1. Li8HfO6 [No. 148], (11-20) in-plane biaxial strain of +2.4%: PBEsol lattice constant c 15.72 Å, ρ_calc 4.041 g/cm³, average distance from each atom to its closest neighbor 1.940 Å, minimum distance from O to its nearest neighbors 1.863 Å, longest O bond length in the first coordination shell 2.492 Å, ε_⊥ (normal to the (11-20) plane) -1.485 %
2. CaAuAs [No. 194], (10-10) in-plane biaxial strain of +1%: PBEsol lattice constant c 7.938 Å, ρ_calc 7.810 g/cm³, average distance from each atom to its closest neighbor 2.753 Å, minimum distance from Au to its nearest neighbors 2.534 Å, longest Au bond length in the first coordination shell 2.538 Å, ε_⊥ (normal to the (10-10) plane) -0.675 % [measured: unstrained CaAuAs (hexagonal, P63/mmc): a = 4.378, c = 7.939 Å (powder XRD)]
3. Ti4HfCN4 [R3m], +1% uniaxial strain along [11-20]: PBE lattice constant c 37.26 Å, ρ_calc 7.109 g/cm³, average distance from each atom to its closest neighbor 2.148 Å, minimum distance from Hf to its nearest neighbors 2.230 Å, longest Hf bond length in the first coordination shell 2.259 Å, avg. transverse strain ε_T -0.229 %
4. NiAl3 [No. 166], (0001) in-plane biaxial strain of -0.75%: PBEsol (remark: doubtful) lattice constant c 24.95 Å
5. tetragonal LaVO4 [No. 141], (100) in-plane biaxial strain of +1%: PBE lattice constant c 6.631 Å, ρ_calc 4.465 g/cm³, average distance from each atom to its closest neighbor 1.855 Å, minimum distance from V to its nearest neighbors 1.729 Å, longest V bond length in the first coordination shell 1.733 Å, ε_⊥ (normal to the (100) plane) -0.597 % [measured: unstrained LaVO4 (I41/amd): a = 7.457, c = 6.548 Å (powder)]
6. Pb2GaSbO6 [No. 123], (100) in-plane biaxial strain of +1%: PBE lattice constant c 8.218 Å, ρ_calc 8.826 g/cm³, average distance from each atom to its closest neighbor 2.136 Å, minimum distance from Ga to its nearest neighbors 1.988 Å, longest Ga bond length in the first coordination shell 2.114 Å, ε_⊥ (normal to the (100) plane) -0.659 %
7. TiNbO4 [No. 119], uniaxially strained by +0.75% along [100]: PBE lattice constant c 9.749 Å, ρ_calc 4.506 g/cm³, average distance from each atom to its closest neighbor 2.005 Å, minimum distance from Nb to its nearest neighbors 2.000 Å, longest Nb bond length in the first coordination shell 2.042 Å, avg. transverse strain ε_T -0.311 %
8. In5GaBi6 [No. 115], (100) in-plane biaxial strain of -1.5%: PBEsol lattice constant c 14.25 Å, ρ_calc 9.354 g/cm³, average distance from each atom to its closest neighbor 3.065 Å, minimum distance from Ga to its nearest neighbors 3.012 Å, longest Ga bond length in the first coordination shell 3.053 Å, ε_⊥ (normal to the (100) plane) 1.570 %